Computed values

compound	symmetry	case	method	remark	calculated minimum direct band gap [eV]	measured
hexagonal Cs₆CuAgO₂ (cesium copper silver oxide)	P6̄m2, no. 187	-0.5% biaxial strain parallel to (0001)	TPSS	-	1.607	-
hexagonal BaSr₂Cl₆ (barium strontium chloride)	P6̄, no. 174	-4.5% (0001) biaxial strain, out-of-plane dimension fixed	HSE06@PBE	-	6.037	-
orthorhombic PbAl₂HfO₆ (lead aluminum hafnium oxide)	Imm2, no. 44	-3% (010) biaxial strain, out-of-plane dimension fixed	SCAN	-	3.939	-
CaCdAsCl	Pmm2	at 1 GPa	HSE06@PBE	-	0.645	-
Ga2SeS	P-3m1	-	GW (G₀W₀@PBEsol)	-	2.155	-
orthorhombic tin(IV) selenide	Ibam, no. 72	-	rev-vdW-DF2	-	1.246	SnSe2 (P-3m1): smallest direct gap = 1.62 eV (optical measurement)
trigonal CdHgS₂ (cadmium mercury sulfide)	P3m1, no. 156	+1.6% biaxial strain parallel to (101̄0)	HSE06@PBE	-	1.038	-
Sn3Ge4SeTe6	Cm	-1% biaxial strain in the (001) plane	hybrid DFT (HSE06)	-	0.592	-
tetragonal Ga₂AlP₃ (gallium aluminum phosphide)	I4̄m2, no. 119	-2.4% biaxial strain parallel to (001)	GW (G₀W₀@PBEsol)	-	2.583	-
orthorhombic zinc metasilicate	Ibam, no. 72	initialized in the C2/c phase	HSE06@PBE	-	5.593	-
GaS	P63mc	-	PBE+D3(BJ)	-	1.567	GaS (P63/mmc): smallest direct gap = 2.8 eV (298 K, approximate one-photon absorption edge)
rhombohedral BaAl₂SnO₆ (barium aluminum tin oxide)	R32, no. 155	-	DFT (r2SCAN)	-	0.769	-
FeSb2S4	Pnma	at 9 GPa	B3LYP	doubtful: the step to a band edge, which was taken from another method's bands, may not hold here	1.861	-
orthorhombic NaLaHf₂O₆ (sodium lanthanum hafnium oxide)	Cmmm, no. 65	-	HSEsol	-	4.738	-
GeSiN2O	Cm	-1.5% biaxial strain in the (100) plane	hybrid DFT (HSE06)	-	5.848	-
1T-HfSe2	P-3m1	-1.5% biaxial strain in the (0001) plane	hybrid DFT (HSE06)	-	1.949	unstrained HfSe2 (1T, P-3m1): smallest direct gap = 2.02 eV (reflectivity)
rhombohedral NaYbTe₂ (sodium ytterbium telluride)	R3̄m, no. 166	-	mBJ+SOC	4f levels left out	2.625	-
tetragonal SrCaGaTaO₆	I4̄, no. 82	+3.6% biaxial strain parallel to (001)	rev-vdW-DF2	-	4.111	-
Au2AsPO8	C2	+1% biaxial strain in the (001) plane	DFT-PBEsol	-	1.683	-
tetragonal HfZrGe₂O₈	I4̄, no. 82	-	HSE06@PBE	-	6.230	-
rutile GeO2	P42/mnm	+1.5% shear strain between [110] and [001]	DFT-PBE	-	1.241	unstrained GeO2 (rutile, P42/mnm): band gap = 4.68 eV
Zr2S3Se	-	sheet, on the lattice of Sn2S3Se	PBE+SOC	-	0.836	-
cubic Cs₂IBr	Fm3̄m, no. 225	+1.6% (001) biaxial strain, out-of-plane dimension fixed	PBEsol0	-	5.697	-
monoclinic Si₅GeN₈	Pm, no. 6	-	HSE06@PBE	-	5.622	-